Calculated properties

r²SCAN+rVV10 run on orthorhombic ScTaAg₂Ga₂ (Pmc2₁, #26) finished: DOS near EF (about ±0.4 eV) = 0.366 states/eV per atom
DFT (PBEsol) run on orthorhombic Hf₃TiO₈ (Immm, #71), under biaxial strain of +1.5% in the (001) plane finished: a = 6.370 angstrom, lattice constant b = 6.828 angstrom, c-axis lattice parameter = 6.695 angstrom, density ρ = 8.112 g/cc, mean NN distance = 2.030 angstrom, d_min(Ti–first shell) = 1.976 angstrom
PW91 run on trigonal Cs₄BiTaCl₁₂ (P3̄m1, #164) finished: computed min. direct gap = 1.321 eV
PET-OMat-S (machine-learned potential) run on trigonal Co₂NiAg (P3m1, #156), [0001] axis strained uniaxially by +1% finished: ΔE vs. the undeformed cell = 0.859 meV per atom, tension-positive uniaxial stress = 2.138 GPa
r2SCAN meta-GGA run on trigonal Cs₃Sb₂Br₉, [11̄00] axis strained uniaxially by +2% finished: lowest optical phonon frequency at Γ (imaginary shown as negative) = 16.63 cm^-1
DFT (PBE) run on rhombohedral ZrTi₆N₇ (R3̄m, #166), pressure: 5 GPa finished: volume change = -1.776 %
vdW-DF run on cubic PdCuNiSn (F4̄3m, #216) finished: volume per atom = 16 A^3/atom
DFT (PBE) run on C15b MgCu₄Sn, [110] axis strained uniaxially by -0.75% finished: volume per atom = 15 A^3/atom
DFT-LDA run on rhombohedral Ba₂BiTaO₆ (R3̄, #148), under biaxial strain of +1% in the (0001) plane (remark: doubtful) finished: directionally averaged hole effective mass (harmonic mean) = 0.423 mₑ
SevenNet-l3i5 (machine-learned potential) run on tetragonal Ni₂Cu₂N (P4/mmm, #123), [110] axis strained uniaxially by +1.6% finished: volume per atom = 11 A^3/atom
r2SCAN meta-GGA run on trigonal Ti₂CrN₃ (P3̄m1, #164), +6.75% shear, axes [11̄00] and [0001] finished: net magnetization = 0.4 μB per atom
DFT (PBEsol) run on alpha-MnS (remark: not the ground state) finished: DOS near EF (about ±0.2 eV) = 0.624 states/eV per atom, Fermi-surface average of vF = 5.867 10⁵ m/s, spin polarisation near the Fermi level = -20.49 %, maximum site-projected spin moment = 3.676 μB; vs expt.: ordered moment = 5 μB (α, for Mn, low temperature, neutron diffraction)
DFT (PBEsol) run on Ti5SiN8 (R-3m), at 10 GPa finished: computed min. direct gap = 0.516 eV
r2SCAN meta-GGA run on tetragonal La₃Ti₂N₃O₄ (I4̄m2, #119), [001] axis strained uniaxially by -1.5% finished: directionally averaged hole effective mass (harmonic mean) = 0.542 mₑ
vdW-DF2 run on PtCoSi (P3m1) finished: DOS near EF (about ±0.2 eV) = 0.631 states/eV per atom, spin polarisation near the Fermi level = -39.73 %, maximum site-projected spin moment = 0.726 μB
r2SCAN meta-GGA run on trigonal HfSi₃O₈ (P3, #143), pressure: 1.5 GPa finished: directionally averaged hole effective mass (harmonic mean) = 2.267 mₑ
DFT (PBE) run on monoclinic InGa₃Al₂N₆ (Cm, #8), [010] axis strained uniaxially by +2% finished: computed min. direct gap = 1.671 eV
PET-OMat-S (machine-learned potential) run on tetragonal CdMnBi₂ (P4/nmm, #129) (remark: not the ground state) finished: heat of formation = 0.3 eV/atom
DFT (PBE) run on W6Fe6C (Fd-3m) finished: maximum site-projected spin moment = 0.620 μB
SevenNet-0 (machine-learned potential) run on Ga4AlSbAs4 (R3m) finished: compression modulus = 53 GPa
PBE+D3(BJ) run on monoclinic NbWS₄ (Cm, #8), under biaxial strain of -1.2% in the (100) plane finished: DOS near EF (about ±0.2 eV) = 0.461 states/eV per atom, ΔE vs. the undeformed cell = 4.694 meV per atom, direction-averaged in-plane stress σip (positive for tension) = -3.330 GPa
vdW-DF-cx run on trigonal AgNi (P3m1, #156), lattice fixed to that of AgCu finished: DOS near EF (about ±0.2 eV) = 1.179 states/eV per atom, Fermi-surface average of vF = 2.424 10⁵ m/s, spin polarisation near the Fermi level = -67.26 %, maximum site-projected spin moment = 0.553 μB
DFT (PBE) run on B2 MgAu (Pm-3m), at 4 GPa finished: volume per atom = 17 A^3/atom; vs expt.: MgAu (Pm-3m) at ambient pressure: volume = 17.48 Å³/atom (diffraction)
DFT-LDA run on orthorhombic LaTaO₄ (Cmc2₁, #36) finished: computed Eg = 3.3 eV